1. 211 MAX phase vanadium aluminum carbide: HSEsol G_iso 147 GPa, polycrystalline Young's modulus E 356 GPa, effective isotropic Poisson ratio 0.210, elastic tensor component C11 384 GPa, elastic tensor component C12 94.7 GPa, elastic tensor component C13 130 GPa; vs experimental value: shear modulus 116 GPa, Young's modulus 283 GPa (211 MAX phase), Poisson's ratio 0.2 (211 MAX phase)
2. Cr3Si-type triniobium aluminide: OFR2 Nb spin moment 0.00 Bohr magnetons
3. β-sodium disulfide (No. 194): DFT-PBE a 4.514 Å, unit cell dimension c 10.301 Å; vs experimental value: a = 4.494, c = 10.228 Å (β, Li2O2 type, X-ray diffraction)
4. GdFeO3 (Pnma): revPBE+D3 volume per atom 11.5 A^3/atom; vs experimental value: volume 11.50 Å³/atom (diffraction)
5. cubic zinc sulfide: DFT-PBEsol elastic tensor component C33 107 GPa, elastic tensor component C44 48.4 GPa, elastic tensor component C66 48.4 GPa; vs experimental value: C44 46.1 GPa (at room temperature, on a single crystal)
6. high-temperature Ru₂Ge₃: DFT-PBE volume per atom 15.6 A^3/atom; vs experimental value: volume 14.76 Å³/atom (diffraction)
7. Ba2In2Se5 (Pbca): r²SCANh theoretical Eg (direct) 2.50 eV
8. beta-lead fluoride: DFT (LDA) a 5.812 Å; vs experimental value: a = 5.93 Å (CaF2 type (C1), phase stable above 200 C)
9. trippkeite (copper(II) metaarsenite): PBE+D3 (remark: the highest of several in any direction) LO phonon frequency at Γ 725 cm^-1
10. lead germanate (Pb₅Ge₃O₁₁) (No. 143): vdW-DF2 G_iso 20.5 GPa, polycrystalline Young's modulus E 51.6 GPa, effective isotropic Poisson ratio 0.259, elastic tensor component C11 65.1 GPa, elastic tensor component C12 25.8 GPa, elastic tensor component C13 16.1 GPa; vs experimental value: shear modulus 23.82 GPa (trigonal, single crystal, 298 K, Hill average of single-crystal constants, adiabatic, ultrasonic pulse), Poisson's ratio 0.248 (trigonal, single crystal, 298 K, Hill average of single-crystal constants, adiabatic, resonance), C11 68 GPa (298 K, ultrasonic), C12 25.7 GPa (298 K, ultrasonic), C13 17.9 GPa (298 K, ultrasonic pulse superposition)
11. mercury indium sulfide thiospinel, r2SCAN-optimized structure: r²SCANh theoretical Eg (direct) 1.74 eV; vs experimental value: smallest direct gap 1.75 eV (optical reflection)
12. AlH3 (R-3c): LAK ΔEf -0.09 eV/atom; vs experimental value: formation enthalpy -11.4 kJ/mol, or -0.02954 eV/atom (powder, calorimetry)
13. ilmenite-type manganese titanate: SCAN (remark: without LO-TO splitting) highest phonon wavenumber at q = 0 (without LO–TO splitting) 668 cm^-1; vs experimental value: highest zone-centre phonon 684 cm⁻¹ (ilmenite, ceramic, 300 K, Raman spectroscopy)
14. α-Na2B4O7 (P-1): hybrid DFT (HSE06) ΔEf -2.46 eV/atom; vs experimental value: formation enthalpy -2.594 eV/atom (298 K, crystalline)
15. Cr (Im-3m): r²SCANh theoretical E_gap 0.00 eV; vs experimental value: band gap 0 eV (a metal, no gap)
16. A15 Mo₃Ga: PBE0 a 4.916 Å; vs experimental value: a = 4.932 Å (cubic)
17. tetragonal strontium molybdate: optB88-vdW a 5.420 Å, unit cell dimension c 12.040 Å; vs experimental value: a = 5.391, c = 12.012 Å (tetragonal scheelite, 300 K, powder XRD)
18. cubic sodium sulfide: OFR2 theoretical Eg (direct) 2.70 eV
19. scheelite-type calcium molybdate: SCAN bulk modulus 85 GPa; vs experimental value: bulk modulus 83 GPa
20. 2-manganese tetraphosphide: DFT-PBEsol ΔEf -0.46 eV/atom
21. CoCO3 (R-3c): rVV10 ΔEf -1.24 eV/atom; vs experimental value: formation enthalpy -170 kcal/mol (298 K)
22. alpha-KHF2 (I4/mcm): r²SCAN+D3 theoretical Eg (direct) 8.14 eV
23. olivine lithium iron phosphate: r²SCAN+U (remark: in its own antiferromagnetic order) total magnetic moment per atom 0.00 Bohr magnetons per atom; vs experimental value: saturation moment per atom 0.6286 μB (orthorhombic olivine, single crystal, in a saturating field, 5 K, pulsed-field magnetization)
24. PbHfO3 (Pbam): DFT-PBEsol static dielectric constant κ 88.9; vs experimental value: static permittivity 390 (300 K, at 100 kHz)